Computed values

formula & symmetry & case & functional & remark & result & measured \\
\hline
Zr2NbC2N & P-3m1 & - & r2SCAN & - & ΔHf -1.3 eV/atom & - \\
Ti2Ni5Pd & C222 & - & PET-OMat-S (machine-learned potential) & - & bulk modulus B0 190 GPa & - \\
Cs4AgI3 & Cmmm & - & rSCAN & - & theoretical Eg (direct) 2.438 eV & - \\
SrGa4O7 & C2/c & +1.6% uniaxial deformation along [001] & MACE-MPA-0+D3(BJ) (machine-learned potential) & - & volume per atom 15 Å3/atom & unstrained SrGa4O7 (C2/c): volume = 14.11 Å³/atom (diffraction) \\
ZrTi2Nb6 & Fmmm & - & AM05 & doubtful: it includes the strain energy of another functional's geometry & energy of mixing ΔE_mix (reference states: TiNb2 and ZrNb2, both in space group I4/mmm) 13.53 meV/atom & - \\
CoWMo6 & C2/m & - & r2SCAN+rVV10 & not the ground state & volume per atom 15 Å3/atom & - \\
TiCrIr6 & P4/mmm & - & HSE06 & - & electronic DOS in a window of about ±0.4 eV centered on the Fermi energy 0.591 states/eV per atom; spin polarization near the Fermi level 22.14 %; maximum spin magnetic moment on a single atom 2.715 μB & - \\
argutite (germania) & - & -0.8% uniaxial deformation along [001] & SevenNet-l3i5 (machine-learned potential) & - & strain energy 0.748 meV/atom; uniaxial stress σ (positive in tension) -3.098 GPa & - \\
CrB-type yttrium monosilicide & - & (100)-plane biaxial strain: +3% & r2SCAN & - & cell parameter a 4.209 Å; unit cell dimension b 10.88 Å; c-axis lattice parameter 3.953 Å; theoretical density 4.292 g/cc; average nearest-neighbor distance 2.768 Å; minimum first-shell coordination distance d_min of Si 2.563 Å & YSi (orthorhombic Cmcm): a = 4.26, b = 10.53, c = 3.83 Å (300 K, powder XRD, on the paper's own axes); unstrained YSi (Cmcm): density = 4.515 g/cm³ (X-ray) \\
AuSeCl & P-1 & - & rVV10 & - & lowest Γ-point phonon frequency excluding acoustic modes (imaginary reported as negative) 46.13 cm-1 & - \\
WTiO4 & Imm2 & - & PBEsol & - & ΔHf -2.3 eV/atom & - \\
La2InGa3Al4 & Amm2 & +1.6% axial strain along [001] at fixed cross-section & r2SCAN & - & average nearest-neighbor distance 2.760 Å; minimum first-shell coordination distance d_min of In 2.706 Å; longest In–neighbour distance in the first coordination sphere 2.770 Å & - \\
SrPdRuGe2 & I-4m2 & - & AM05 & - & ΔHf -0.6 eV/atom & - \\
RhPt3Zn4 & P4/mmm & - & HSE06 & - & lowest Γ-point phonon frequency excluding acoustic modes (imaginary reported as negative) 75.52 cm-1 & - \\
SiBiSe3 & P-31m & - & r2SCAN+D3(BJ) & - & volume per atom 27 Å3/atom & - \\
In2GaAl2N5 & Cm & - & r2SCAN & - & ΔHf -0.8 eV/atom & - \\